Compound	Space group	System	Method	Remark	Result	observed
Y0.25La0.75VO4	I41/amd	random substitutional alloy	DFT (r2SCAN)	-	formation energy -3.28 eV/atom	-
Ti2RhIrAs2	Pm	small hole polaron	DFT (r2SCAN)	no self-trapped carrier was found	trapping energy 0.00 eV	-
AlN	-	La_i diffusion, triply positive	RPA+ on HSE06's orbitals	In r2SCAN a form with the displaced host atom further from the guest, or the host further rearranged, lies up to 1.0 eV below the lowest compact form; r2SCAN's value in the smaller cell, where this and the later corrections are taken, differs from the larger cell's by 0.29 eV; this method missed its lab check	migration barrier (within the (0 0 1) plane) 1.74 eV	-
MgAgAs-type TiPtGe	-	V_Ge defect	hybrid DFT (HSE06)	-	transition level above valence band (+2/+1) 0.45 eV; transition level below conduction band (+2/+1) 1.18 eV; transition level above valence band (-1/-2) 1.07 eV; transition level below conduction band (-1/-2) 0.56 eV; transition level above valence band (-2/-3) 1.09 eV; transition level below conduction band (-2/-3) 0.53 eV	-
CaCu3Co4O12	Im-3	Co–Cu antisite pair, charge: 0	r2SCAN+U	-	energy to exchange two nearby atoms 0.48 eV	-
tetragonal scheelite BiVO4	-	(112)-oriented surface, O-terminated, with O beneath	DFT (r2SCAN)	-	surface energy 0.53 J/m2	-
Ti(CO3)2	P21/c	(011)-oriented surface, terminated by O (out of CO), with C (out of CO) and O beneath	DFT (r2SCAN)	-	filled surface states above valence top 1.11 eV; tensile surface stress averaged over directions 0.2 N/m	-
YAB (YAl3(BO3)4)	R32	Zr on Y's site	hybrid DFT (HSE06)	-	transition level above valence band (-2/-3) 7.20 eV; transition level below conduction band (-2/-3) 0.17 eV	-
Ba(AsF6)2	P1	V_F defect, under growth conditions most conducive to the defect, on the 1a site at (0.89, 0.35, 0.21)	r2SCAN+rVV10 with HSE06 band edges	-	formation energy with Fermi level at valence band top (charge +1) -2.65 eV; formation energy with Fermi level at valence band top (charge 0) 1.57 eV; formation energy with Fermi level at valence band top (charge -1) 6.60 eV	-
KHg2-type SrAl2	-	(011)-oriented surface, Sr-terminated, with Al beneath	DFT (r2SCAN)	-	outer atoms move out from slab middle (Sr) 0.10 Å	-
GaP	-	interstitial vanadium diffusion, doubly positive, unpaired electrons: 3	RPA+ on r2SCAN's orbitals	-	migration barrier (in all three dimensions) 1.66 eV	-
Cs2Te2	Pbam	Br_Te defect	r2SCAN+rVV10 with HSE06 band edges	-	zero phonon line (electron capture at charge 0) 1.02 eV; relaxation energy (electron capture at charge 0) 0.69 eV; mean phonon energy (electron capture at charge 0) 8 meV; lower bound on the Huang Rhys factor (electron capture at charge 0) 84.8; classical barrier to nonradiative capture (electron capture at charge 0) 0.04 eV	-
wurtz-stannite Li2CdSiS4	-	In_Cd defect	r2SCAN with HSE06 band edges	-	unpaired electrons (charge +1) 0.00; unpaired electrons (charge 0) 1; unpaired electrons (charge -1) 0.00	-
Ag3Cu3P2S8	P1	Cd_Ag defect, 1a position with (x, y, z) = (0.01, 0.47, 0.74)	hybrid DFT (HSE06)	-	transition level above valence band (+1/-1) 2.02 eV; transition level below conduction band (+1/-1) 0.31 eV	-
BiSiTe3	P-31m	As_Te defect, under the most favorable growth conditions for the defect	r2SCAN+rVV10 with HSE06 band edges	-	formation energy with Fermi level in mid gap 0.31 eV	-
KV4O10	Cmcm	-	DFT (r2SCAN)	-	volume 13.2 Å³/atom	volume 13.26 Å³/atom (diffraction)
epsilon-Fe2N-type W2C	-	Cu in dilute solid solution	DFT (r2SCAN)	it replaces W	heat of solution at saturation 1.08 eV; change of volume -1.5 Å³ per solute atom	-
YF3	P63/m	H_i defect, under the most favorable growth conditions for the defect	r2SCAN with HSE06 band edges	-	formation energy with Fermi level at valence band top (charge +1) -3.39 eV; formation energy with Fermi level at valence band top (charge 0) 3.20 eV; formation energy with Fermi level at valence band top (charge -1) 10.54 eV	-
IrO2	P42/mnm	dilute Ga solute	DFT (r2SCAN)	it replaces Ir; with a chemical potential of -0.65 eV for the replaced atom	heat of solution from its element -3.29 eV	-
YPS4	I41/acd	interstitial H	r2SCAN with HSE06 band edges	-	transition level above valence band (+1/-1) 2.18 eV; transition level below conduction band (+1/-1) 1.03 eV	-
YCoGa	Pnma	(001)-oriented surface, Y-terminated, with Ga beneath	DFT (r2SCAN)	-	work function 2.95 eV	-
Y2Se3	Fddd	Y vacancy, site 16g at 0.12 0.12 0.38	r2SCAN+rVV10 with HSE06 band edges	further charges may be stable	unpaired electrons (charge +1) 0.00; unpaired electrons (charge -1) 0.00; unpaired electrons (charge -2) 1; unpaired electrons (charge -3) 0.00	-
Y7Pd2Se2	Imm2	(100)-oriented surface, Y7Pd2Se2-terminated, with Y7Pd2Se2 beneath	DFT (r2SCAN)	-	tensile surface stress averaged over directions 1.4 N/m	-
MnU2N3	Immm	(001) surface, ending in N over U	DFT (r2SCAN)	-	surface energy 1.61 J/m2	-
HoWB4	Pbam	(211)-oriented surface, HoWB4-terminated, with HoWB4 beneath, from the bulk band edges	DFT (r2SCAN)	4f levels left out	ionization potential 4.34 eV	-
KScO2	R-3m	interstitial O	r2SCAN with HSE06 band edges	further charges may be stable	emission width at 300 K (hole capture at charge -2) 0.72 eV	-
LaMg2Ni9	R-3m	(10-11)-oriented surface, Ni-terminated, with Mg beneath	DFT (r2SCAN)	-	work function 3.93 eV	-
CoGa4	Im-3m	(110)-oriented surface, terminated by half a plane of Ga, with CoGa2 beneath	DFT (r2SCAN)	-	work function 4.18 eV	-
Au3TaTe4	P-43m	(110)-oriented surface, terminated by half a plane of Au2Te2, with AuTaTe2 beneath, from the bulk band edges	hybrid DFT (HSE06)	-	electron affinity 2.91 eV	-
BaV4O9	P2/c	(10-1)-oriented surface, O-terminated, with O beneath, from the bulk band edges	r2SCAN+U	-	ionization potential 5.77 eV	-
Cu2ZrF8	I222	-	DFT (r2SCAN)	-	magnetic moment 0.00 μB/atom	-
monoclinic HfO2	P21/c	C_O–C_O center	DFT (r2SCAN)	C_O–C_O(+8) may not be converged; the host may rearrange around C_O–C_O(+8); a level of C_O–C_O may be missing	metastable transition level above valence band (+8/+7) -0.24 eV	-